Task: estimate the r²SCAN+SOC result for a (010) slab of TiRu$_6$Al$_5$ intermetallic in #65 (film 19.0 angstroms in thickness).
Answer: theoretical band gap 0.00 eV

Q: What does DFT-PBEsol give for URhIn intermetallic in #189?
A: The theoretical band gap is 0.00 eV.

Q: What does DFT-HSE06 give for ordered Sn$_{0.5}$Ge$_{0.25}$Si$_{0.25}$ in #40?
A: The theoretical band gap is 0.00 eV.

Q: What does HISS give for the (110) surface of ScHfIr2 in P4/mmm (4.4 Å film)?
A: The theoretical band gap is 0.00 eV.

Q: What does HSEsol give for a slab model of the (110) surface of gadolinium platinum silicide (GdPtSi) (with a thickness of about 7 Å)?
A: The theoretical band gap is 0.00 eV.

In experiments on FeGe (P213), the band gap is 0 eV (a metal, no gap).
Task: estimate the DFT-HSE06 result for cubic FeGe.
Answer: theoretical band gap 0.00 eV

Q: What does vdW-DF3-opt2 give for a (100) slab of platinum telluride (PtTe$_5$) in #10 (film 10.2 angstroms in thickness)?
A: The theoretical band gap is 0.00 eV.

Task: estimate the DFT-PBEsol result for an ultrathin sheet of TaInOBr$_4$ in #5 (1-layer-thick film).
Answer: theoretical band gap 0.99 eV

Q: What does DFT-HSE06 give for a (110) slab of indium tin iodide (InSnI$_3$) in #12 (film 8.6 angstroms in thickness)?
A: The theoretical band gap is 2.72 eV.

Task: estimate the vdW-DF-C09 result for a (100) slab of lanthanum iron cobalt boride (LaFeCoB$_2$) in #119 (film 5.4 angstroms in thickness).
Answer: theoretical band gap 0.00 eV

Q: What does rVV10 give for a sheet of Hf3VSe6Te2 in Pm (1 layer)?
A: The theoretical band gap is 0.00 eV.

Q: What does DFT-HSE06 give for a (010) slab of rubidium selenide (Rb$_2$Se$_5$) in #12 (film 12.7 angstroms in thickness)?
A: The theoretical band gap is 1.61 eV.